DFT results

L12 TiCo₃, (1 1 1) facet, 6.1 Å film by DFT-PBEsol => magnetic moment 0.75 Bohr magnetons per atom
CuPt-ordered InAlP2 (R3m), neutral P vacancy (next to 3 Al and 1 In), 28-atom cell by DFT-PBE => M_tot per cell 1 μ_B, largest atomic spin magnetic moment 0.049 μ_B
SrAlInS₄ (Ama2) by DFT-PBE => conduction-band effective mass 0.37 mₑ
HfO2 (Pbca), (001) surface, 10.1 Å film by DFT-r2SCAN => ionization potential 7.51 eV
TiMoAl₆ (P4/mmm), substitutional zirconium on the titanium site (Zr_Ti), under -1.2% of biaxial strain in the (001) plane, 1 in 4 by DFT-PBEsol => cell length a 3.745 Å, c 8.526 Å, mean dopant–neighbour distance over the 12 closest atoms 2.804 Å, volume change per atom 0.792 %
orthorhombic germanium monosulfide, nanosheet, 2 layers by DFT (LDA) => cleaving energy 0.59 J m-2
SnGeSe4 (I-4), under +1.5% of biaxial strain in the (001) plane by DFT-HSE06 => computed largest E_g near the Fermi energy 2.395 eV, computed HOMO-LUMO energy gap ΔE_HL 2.395 eV
TiRuSi (Pnma) by DFT-PBE => volume 14.6 Å³/atom; vs measured: TiRuSi (Ima2): volume = 14.16 Å³/atom (diffraction)
MnFe₆ (C2/m), (1 0 0) facet, 4.4 Å film by BLYP => work function Φ 3.61 eV
ordered Hf₀.₇₅Ti₀.₂₅C (Cmmm), neutral antisite hafnium on the titanium sublattice (Hf_Ti), 32-atom cell, from the pure elements by DFT-PBE => defect formation enthalpy ΔH_f -0.44 eV
Ge₅Sn (I-4m2), (1 0 0) facet, 6.2 Å film, hydrogen-capped by DFT-PBEsol => distance between the slab's top and bottom atomic planes, not counting H 4.147 Å, shortest distance between non-H atoms 2.439 Å
α-silicon nitride, substitutional carbon on the nitrogen site (C_N) (site 1 of 4), 1 in 16 by DFT-PBE => M_tot per cell 1 μ_B, largest atomic spin magnetic moment 0.361 μ_B